layered LiVO2 [R-3m] by r²SCAN+D3 → unit-cell edge length a 2.874 Å, lattice parameter c 14.460 Å; vs observed: a = 2.83, c = 14.87 Å (O3)
C15 HfZn2 [No. 227] by optB88-vdW → unit-cell edge length a 7.318 Å; vs observed: a = 7.32 Å (diffraction)
C15 ZrV2 by DFT-PBEsol → volume per atom 15.9 Å³ per atom; vs observed: volume 17.01 Å³/atom (diffraction)
Ba3Dy2P4S16 [No. 60] by BEEF-vdW → volume per atom 26.2 Å³ per atom; vs observed: volume 24.72 Å³/atom (293 K, diffraction)
Cr5B3 [No. 140] by r²SCAN0 → E_form 0.32 eV/atom; vs observed: formation enthalpy -248.9 kJ/mol, or -0.3225 eV/atom (tetragonal, 298 K)
cubic Cs2KMnF6 by DFT-PBEsol → spin contribution to the Mn magnetic moment 3.13 μ_B
Ni2SiO4 spinel by r²SCAN0 → calculated energy gap 6.80 eV
cubic perovskite BaZrO3 by DFT-PBE (remark: the highest polar mode's) → frequency of the q = 0 transverse optical mode 471 cm^-1
ZnCr2Se4 [Fd-3m] by vdW-DF3-opt2 → E_form -0.56 eV/atom
β-MnB by rev-vdW-DF2 → magnetic moment per atom 0.91 μB/atom; vs observed: saturation moment per atom 0.96 μB (0 K)
cubic BaF2 [No. 225] by DFT-HSE06 → bulk modulus K 58 GPa; vs observed: bulk modulus 57.6 GPa
cubic perovskite KZnF3 by PBE+D3 → electronic dielectric constant 2.38; vs observed: electronic permittivity 2.17 (single crystal, infrared reflectivity at room temperature)
Ca12Al14O33 [I-4] by DFT-r2SCAN → E_form -3.31 eV/atom; vs observed: Ca12Al14O33 (I-43d): formation enthalpy -19374 kJ/mol (298 K)
H3PO4 [P21/c] by vdW-DF2 → volume per atom 10.5 Å³ per atom; vs observed: volume 8.67 Å³/atom (295 K, diffraction)
Cs2ZnGe3Te8 [No. 19] by DFT-PBE → volume per atom 39.9 Å³ per atom; vs observed: volume 35.86 Å³/atom (293 K, diffraction)
Ce2O3 [P-3m1] by vdW-DF-cx → magnetic moment per atom 0.40 μB/atom
marcasite-type RuAs2 [Pnnm] by HSE06+D3 → calculated energy gap 0.96 eV; vs observed: band gap 0.69 eV (powder, temperature-dependent resistivity)
hexagonal ZnS, on the r2SCAN structure by G₀W₀@r²SCAN → calculated smallest direct gap 3.80 eV; vs observed: band gap 3.91 eV (2H, 2 K, gap at Gamma)
MnWO4 [P2/c] by PBE+U (remark: the highest polar mode's) → frequency of the q = 0 transverse optical mode 821 cm^-1
Ca10Ge16B6O51 [No. 32] by r²SCAN+rVV10 → unit-cell edge length a 15.069 Å, lattice constant b 26.290 Å, lattice parameter c 4.706 Å
Rb4Ge(P2Se6)2 [No. 29], on the r2SCAN+rVV10 structure by r²SCANh → calculated smallest direct gap 2.25 eV
K4Ge(P2S6)2 [No. 15] by r²SCAN+D4 → E_form -0.79 eV/atom
B27-TiB by MS2 → E_form -0.84 eV/atom; vs observed: formation enthalpy -160.2 kJ/mol, or -0.8302 eV/atom (orthorhombic, 298 K)
Li2PbGeS4 [I-42m], on the r2SCAN structure by GLLB-SC → calculated energy gap 3.89 eV; vs observed: band gap 2.41 eV (tetragonal)